DFT results

Hf3ZrSe8 (space group P2/m)
functional: r2SCAN meta-GGA
heat of formation: -1.43 eV/atom

Au5Pd (space group R32)
functional: EAM (force field)
lowest zone-center optical phonon frequency (negative if imaginary): 52.03 cm-1

MgMnPt2 (space group Pmmm)
functional: HSE06 hybrid DFT
density of states N(E) averaged over approximately EF ± 0.4 eV: 0.211 states/eV per atom
largest local spin magnetic moment μ_spin: 4.431 μB

titanium disulfide (TiS2) (space group Pbcn)
functional: r2SCAN meta-GGA
average volume per atom: 19.2 Å3/atom
measured: TiS2 (C2/m): volume = 39.12 Å³/atom (diffraction)

TaRh (space group Cmcm)
functional: BEEF-vdW
heat of formation: -0.42 eV/atom

CuPt-ordered Ga2PAs (space group R3m), +1% biaxial strain in the (0001) plane
functional: r2SCAN meta-GGA
lattice strain Δd/d0 of the (0001) planes: -0.416 %

Ca2PbBr6 (space group C2/m)
functional: rVV10
Voigt–Reuss–Hill shear modulus: 8.26 GPa
E_Hill: 21.56 GPa
Poisson's ratio (Voigt–Reuss–Hill average): 0.306

MnCoB (space group Ima2)
functional: r2SCAN+rVV10
density of states N(E) averaged over approximately EF ± 0.4 eV: 0.482 states/eV per atom
spin polarization ratio near the Fermi energy: 2.39 %
largest local spin magnetic moment μ_spin: 2.879 μB

Hf4Au4InGa3 (space group P-43m), at 4 GPa
functional: r2SCAN meta-GGA
average volume per atom: 20.0 Å3/atom

thallium(I) orthoborate (Tl3BO3) (space group P6_3/m)
functional: r2SCAN meta-GGA
heat of formation: -1.45 eV/atom

GaAlS3 (space group Cc)
functional: PET-OMat-S (machine-learned potential)
remark: without LO-TO splitting
highest phonon wavenumber at q = 0 (without LO–TO splitting): 487 cm-1

rhombohedral LAO (space group R-3c), -1.5% biaxial strain in the (0001) plane
functional: DFT (PBEsol)
remark: without LO-TO splitting
highest phonon wavenumber at q = 0 (without LO–TO splitting): 783 cm-1

BaAl2PtSi (space group I4mm), on the lattice of BaMg2PtSi
functional: DFT (PBEsol)
ρ0λ along c: 22.93 10⁻¹⁶ Ω m²

ordered YP0.5Sb0.5 (space group P4/mmm)
functional: LDA (VWN)
density of states N(E) averaged over approximately EF ± 0.2 eV: 0.113 states/eV per atom

monocalcium aluminate (CaAl2O4) (space group P2_1/m), +0.8% biaxial strain in the (001) plane
functional: DFT (PBEsol)
remark: without LO-TO splitting
highest phonon wavenumber at q = 0 (without LO–TO splitting): 711 cm-1

TiPd6In (space group P4/mmm)
functional: DFT-LDA
density of states N(E) averaged over approximately EF ± 0.2 eV: 0.469 states/eV per atom

Na2InSbI6 (space group R3)
functional: r2SCAN+D3(BJ)
average volume per atom: 39.9 Å3/atom

RbAu3Si (space group R3m)
functional: DFT (PBEsol)
computed band gap: 0.00 eV

Li2MgZnN2 (space group R3m)
functional: PBEsol on HSE06 bands+SOC
orientation-averaged electron mobility at 300 K: 600.9 cm²/(V s)
electron mobility perpendicular to the c axis at 300 K: 600.2 cm²/(V s)
μn (∥ c, T = 300 K): 602.3 cm²/(V s)
hole mobility at 300 K averaged over x, y and z: 42.39 cm²/(V s)
hole mobility perpendicular to the c axis at 300 K: 52.55 cm²/(V s)
hole mobility parallel to c at T = 300 K: 22.06 cm²/(V s)

BaPtSn3 (space group I4mm)
functional: DFT-LDA
average volume per atom: 25.7 Å3/atom

Cs2MoF5 (space group P4/mmm), +0.75% biaxial strain in the (001) plane
functional: r2SCAN meta-GGA
remark: not the ground state
average volume per atom: 23.3 Å3/atom

KIn2 (space group Imma)
functional: HSE06 hybrid DFT
Debye temperature (elastic): 162.2 K

ordered PbCaI0.5Br3.5 (space group Cm)
functional: r2SCAN+D3(BJ)
hole effective mass mh* harmonically averaged over directions: 0.779 m_0

Y3Sc3RhSi2 (space group P-62m)
functional: vdW-DF3-opt2
average volume per atom: 22.0 Å3/atom